- Zn2SiO4-II, +3.6% strain along the [001] axis, no transverse cell relaxation: rigid-ion Morse (force field) energy relative to the unstrained structure 9.082 meV atom⁻¹, uniaxial stress σ (positive in tension) 6.989 GPa
- MgS [P63mc], biaxial ε∥ = -1%, (0001) plane: PBE+D3(BJ) electron effective mass m* 0.26 mₑ
- Ga2NP [P-3m1]: r2SCAN meta-GGA volume per atom 13.0 Å^3/atom
- Ge2STe [Pm], -0.8% biaxial strain in the (001) plane: DFT (PBE) energy relative to the unstrained structure 1.165 meV atom⁻¹, average in-plane normal stress (+ tensile, − compressive) -0.733 GPa
- ε-FeSi, at 4 gigapascals: DFT (PBE) volume per atom 10.8 Å^3/atom
- Mn6IrFeN2 [Fm-3m], biaxial ε∥ = -2.4%, (001) plane: DFT (PBE) density 9.953 g/cc, average distance from each atom to its closest neighbor 1.991 Å, shortest Mn–neighbor distance in the first coordination shell 1.827 Å, maximum distance from Mn to its first-shell neighbors 1.893 Å, strain along the (001) plane normal 1.163 %
- K2TeBrF6 [Fm-3m]: SevenNet-0 (machine-learned potential) volume per atom 23.7 Å^3/atom
- CaMg2Bi2 [P-3m1]: HSE06@PBE calculated lowest direct band-gap energy E_dir 1.135 eV
- zinc-blende AlSb, biaxial ε∥ = +1.5%, (001) plane: PBE0@PBE calculated lowest direct band-gap energy E_dir 2.840 eV; vs experimental value: unstrained AlSb (F-43m): smallest direct gap 2.3 eV (300 K)
- Cd6Se5Te [R3], uniaxial strain ε = +3% along [0001]: bond-order (force field) volume per atom 28.8 Å^3/atom
- KFe2As2 [I4/mmm], uniaxial strain ε = +0.5% along [100]: r2SCAN meta-GGA DOS near EF (about ±0.2 eV) 0.610 states/eV per atom, spin polarization ratio near the Fermi energy -29.61 %, max. atomic spin moment ms 1.367 μB
- ZrSiO4 [F-43m]: LAK calculated lowest direct band-gap energy E_dir 4.932 eV
- Mn2Al2PbSi [P4mm], non-spin-polarized: DFT-LDA DOS near EF (about ±0.4 eV) 0.994 states/eV per atom, E − EFM (FM-initialized reference) 43.96 meV per Mn atom
- Ag4CuAl5 [P-6m2], sheared by +3.38% between the [11-20] and [0001] axes: EAM (force field) (remark: doubtful: it relaxed to a cell whose proportions differ from the given one's by over 8%) energy relative to the unstrained structure 1.251 meV atom⁻¹, τ_shear 0.708 GPa
- YSc2InN4 [I-4m2]: DFT (PBEsol) electron effective mass m* 0.27 mₑ
- Hf5CAs4 [R-3m]: DFT (PBE) calculated electronic band gap 0.00 eV
- WGeO4 [P4/mmm]: rev-vdW-DF2 density 9.016 g/cc, average distance from each atom to its closest neighbor 2.108 Å, unit-cell parameter a 3.452 Å, lattice parameter c 4.954 Å, mean distance between the tungsten site and the 4 closest atoms 2.099 Å
- VTaO4 [I-4m2], biaxial ε∥ = -1%, (110) plane: LAK volume per atom 12.3 Å^3/atom
- MgBe2As2 [P-3m1]: PET-OMat-S (machine-learned potential) lowest optical-branch frequency at the BZ center (negative for an imaginary mode) 93.21 1/cm
- CuAl7 [C2/m], -3.6% biaxial strain in the (001) plane, other dimensions held: EAM (force field) energy relative to the unstrained structure 43.66 meV atom⁻¹, average in-plane normal stress (+ tensile, − compressive) -14.55 GPa
- Pd4GeSi [P-6], biaxial ε∥ = -2.25%, (0001) plane: r2SCAN meta-GGA DOS near EF (about ±0.4 eV) 0.214 states/eV per atom, energy relative to the unstrained structure 7.574 meV atom⁻¹, average in-plane normal stress (+ tensile, − compressive) -3.984 GPa
- CdIn4As4Se [R3m], on the lattice of CdIn4As4S: HSEsol calculated electronic band gap 0.21 eV
- Ga6As5Sb [Cm]: GFN1-xTB (tight binding) (remark: without LO-TO splitting) maximum zone-center phonon frequency (no LO-TO splitting) 234 1/cm
- wurtzite AlAs: DFT (PBEsol) bulk modulus 72 GPa; vs experimental value: AlAs (cubic, F-43m): bulk modulus 78 GPa
- fluorite-type AuAl2: PET-MAD-S 1.6 (machine-learned potential) bulk modulus 102 GPa
- CdSnO3 [R3m]: HSE06 hybrid DFT calculated electronic band gap 1.03 eV; vs experimental value: CdSnO3 (Pnma): band gap 3.0 eV (powder)
- LiZnPO4 [I-4]: PET-OMat-S (machine-learned potential) (remark: without LO-TO splitting) maximum zone-center phonon frequency (no LO-TO splitting) 973 1/cm
- ScYN2 [C2]: DFT (PBE) mean distance between the yttrium site and the 6 closest atoms 2.395 Å
- Al2NP [P3m1], biaxial ε∥ = -2%, (0001) plane: DFT (PBEsol) strain along the (0001) plane normal 1.272 %
- Zn3SSe2 [I-4m2], -3% strain along the [001] axis, no transverse cell relaxation: MACE-MPA-0 (machine-learned potential) lowest optical-branch frequency at the BZ center (negative for an imaginary mode) 63.66 1/cm
- MoIn2B2 [Imm2]: PET-MAD-S 1.6 (machine-learned potential) volume per atom 15.6 Å^3/atom
- β-quartz SiO2: DFT (PBE) G_VRH 29.73 GPa, E_VRH 83.10 GPa, relative energy vs. the Pna21 polymorph 11.45 meV atom⁻¹, Hill-averaged Poisson ratio 0.397, longitudinal sound velocity vl (polycrystalline) 8.581 km/s; vs experimental value: shear modulus 41.5 GPa (beta quartz), Young's modulus 99.1 GPa (high quartz, high-temperature phase), Poisson's ratio 0.194 (beta quartz), longitudinal speed of sound 6.964 km/s (β-quartz, single crystal, 1000 K, Hill average from single-crystal constants, resonance)